First-principles data

PBEsol gives O1 S1 Zn2 [Pmmn] a cell volume per atom of 13.4 A^3/atom.
PBEsol predicts that N3 Nb1 V1 Zr1 [P3m1] has a cell volume per atom of 10.2 A^3/atom.
r2SCAN+D3(BJ) predicts that S1 Te1 W1 [R3m] has a cell volume per atom of 21.6 A^3/atom.
r2SCAN predicts that Cd2 Ga1 Li1 Te4 [I4̄2m] (pressurized to 1.5 GPa) has a cell volume per atom of 31.4 A^3/atom.
PBEsol gives TaNiGa [P-62m] a cell volume per atom of 13.9 A^3/atom.
r2SCAN predicts that pyrite iron disulphide [Pa3̄] (pressurized to 5 GPa) has a cell volume per atom of 12.8 A^3/atom. When FeS2 (Pa-3) at ambient pressure is measured, the volume is 13.24 Å³/atom (diffraction).
Stillinger-Weber (force field) gives ordered Hg₀.₄Zn₀.₆Se₀.₈Te₀.₂ [R3m] (-1% (0001) biaxial strain) a cell volume per atom of 25.6 A^3/atom.
r2SCAN predicts that Ba1 S2 Sn1 [P2₁/m] has a cell volume per atom of 29.6 A^3/atom. When Ba1 S2 Sn1 (P21/c) is measured, the volume is 28.57 Å³/atom (diffraction).
LDA gives ordered WOI₃.₅Br₀.₅ [P1] a cell volume per atom of 28.3 A^3/atom.
SCAN gives palladium diantimonide [Pnnm] (uniaxial strain ∥ [010]: -1.2%) a cell volume per atom of 23.3 A^3/atom. In experiments on unstrained PdSb2 (Pa-3), the volume is 22.45 Å³/atom (diffraction).
LDA gives ordered InP₀.₅As₀.₅ [P3m1] a cell volume per atom of 26.2 A^3/atom.
vdW-DF2 predicts that Ba2 La1 Se6 Ta1 [R3̄] has a cell volume per atom of 33.3 A^3/atom.